- orthorhombic Ti3WAl8 (#38), Zr_Ti (site 2 of 3), sublattice concentration 1/9: DFT (PBEsol) substitutional energy -0.12 eV
- 2H-WSSe, ultrathin sheet, 3L: r²SCAN+rVV10 calculated minimum direct band gap 0.722 eV; vs lab value: WSSe (alloy, P63/mmc): optical gap 1.77 eV (1 layer, micro-photoluminescence peak)
- orthorhombic MoSi2 (#69), Mo-site vanadium, +0.75% biaxial strain in the (110) plane, 1/9 doping: DFT (PBE) (remark: doubtful) N(E) within ~0.4 eV of EF 0.190 states/eV per atom
- trigonal AgCuAl (#156): PET-MAD-S 1.6 (machine-learned potential) elastic constant C44 32.84 GPa, Poisson's ratio (Voigt–Reuss–Hill average) 0.347, aggregate compressional wave velocity VP 4.470 km s⁻¹, transverse acoustic velocity vT in polycrystalline form 2.163 km s⁻¹, θD from elastic constants 294.6 K
- NaCl-type NaH: PET-OMat-S (machine-learned potential) atomic volume 14.1 Å3/atom; vs lab value: volume 14.53 Å³/atom (diffraction)
- InSbTe3, ultrathin sheet: hybrid DFT (HSE06) (remark: doubtful) VBM depth below vacuum 5.08 eV
- Al2Ga4P3As3 (P1): PET-MAD-S 1.6 (machine-learned potential) aggregate compressional wave velocity VP 5.582 km s⁻¹, transverse acoustic velocity vT in polycrystalline form 3.237 km s⁻¹, θD from elastic constants 384.1 K
- LiBeAs (P4/nmm), neutral Be vacancy, 48-atom cell, from the pure elements: DFT (LDA) (remark: doubtful: it includes the strain energy of another functional's geometry) formation energy 1.32 eV
- GeSi3O8 (C2), neutral O vacancy (site 2 of 4), 24-atom cell: PBE0@PBE calculated widest band gap in the vicinity of the Fermi level 7.745 eV, calculated HOMO-LUMO gap 7.745 eV
- tetragonal CuSnO2 (#99), ultrathin sheet, 3L: rev-vdW-DF2 (remark: doubtful) work function φ 5.27 eV
- M-YNbO4: PET-MAD-S 1.6 (machine-learned potential) atomic volume 12.3 Å3/atom; vs lab value: volume 12.36 Å³/atom (diffraction)
- monoclinic Ge4SSeTe2 (#6): HSE06@PBE calculated Eg 0.93 eV
- monoclinic Hf3ZrTi2N6 (#12): DFT (PBEsol) N(E) within ~0.4 eV of EF 0.378 states/eV per atom
- tetragonal LiMg6GaO8 (#123), neutral Ga_Mg (site 3 of 3), 32-atom supercell, referenced to the pure elements: SevenNet-l3i5+D3(BJ) (machine-learned potential) formation energy 3.79 eV
- 2H-SiGe, (10-10) surface, H-terminated 13.5 Å slab: AM05 VBM depth below vacuum 4.20 eV
- trigonal MoSeS (#164), ultrathin sheet, 4L: PBE+D3(BJ) electron affinity (EA) 4.63 eV